First-principles data

Crystal; Symmetry; Case; Functional; Remark; Result; measured
NpAsS; P4/nmm; +1.5% biaxial strain in the (001) plane; DFT-PBEsol; -; strain normal to the (001) plane -0.570 %; -
CrB-type VB; -; -4.5% axial strain in the [010] direction; PBEsol+DMFT; -; "largest lasting moment of a d shell in the paramagnet 0.106 μB; largest instantaneous moment of a d shell 1.757 μB; mass enhancement of the quasiparticles 1.169"; -
RhCo6; C2/m; +0.5% biaxial strain in the (001) plane; DFT-r2SCAN; -; "density of states within about 0.2 eV of the Fermi level 0.766 states/eV per atom; spin polarisation near the Fermi level -60.25 %; largest spin moment on one atom 1.956 μB; energy relative to the unstrained cell 0.609 meV/atom; mean in-plane stress, positive in tension 1.965 GPa"; -
GeZrO3; R3m; -; r2SCAN0; -; calculated smallest direct gap 5.682 eV; -
Ga3AlPAs3; Pmm2; in the Ga3AlPSb3 lattice; DFT-HSE06; -; calculated smallest direct gap 0.461 eV; -
La2BiTe; Pmmm; -; DFT-HSE06; doubtful: it includes the strain energy of another functional's geometry; energy relative to the I41/amd order 1.015 meV/atom; -
Fe3CoPdIr; P3m1; -; DFT-PBEsol; -; volume 12.4 Å³ per atom; -
Mn2Co2Ni3; Cmmm; -; DFT-HSE06; not the ground state; "density of states within about 0.2 eV of the Fermi level 0.378 states/eV per atom; spin polarisation near the Fermi level -42.36 %; largest spin moment on one atom 3.930 μB"; -
C6FI2N3O6; C2; +1% uniaxial strain along [001]; HSE06+D3; -; calculated band gap 3.16 eV; -
Hf6NiGa2; P-62m; -1.5% strain along [0001], no Poisson relaxation; DFT-PBEsol; doubtful; energy relative to the unstrained cell 2.882 meV/atom; -
SrAlGeH; P3m1; -; rev-vdW-DF2; -; hole mass (harmonic mean over directions) 1.170 m_e; -
LaHfNO2; Pmma; at 2.5 GPa; DFT-r2SCAN; -; "lattice constant a 5.898 Å; lattice constant b 3.956 Å; lattice constant c 5.921 Å; density 8.735 g/cm³; mean distance to the nearest neighbour 2.142 Å; shortest distance from Hf to another atom 2.025 Å"; -
Ag7In; Pmmm; -; DFT-HSE06; doubtful: it includes the strain energy of another functional's geometry; formation energy -0.02 eV per atom; -
ordered CdS0.6Te0.4; Imm2; -; DFT-PBEsol; -; volume 28.2 Å³ per atom; -
ZrSe3; Cmcm; at 4 GPa; GFN1-xTB (tight binding); -; volume 20.2 Å³ per atom; ZrSe3 (P21/m) at ambient pressure: volume = 23.74 Å³/atom (diffraction)
K4Na2PBi; P-6m2; -; DFT-r2SCAN; -; elastic Debye temperature 199.3 K; -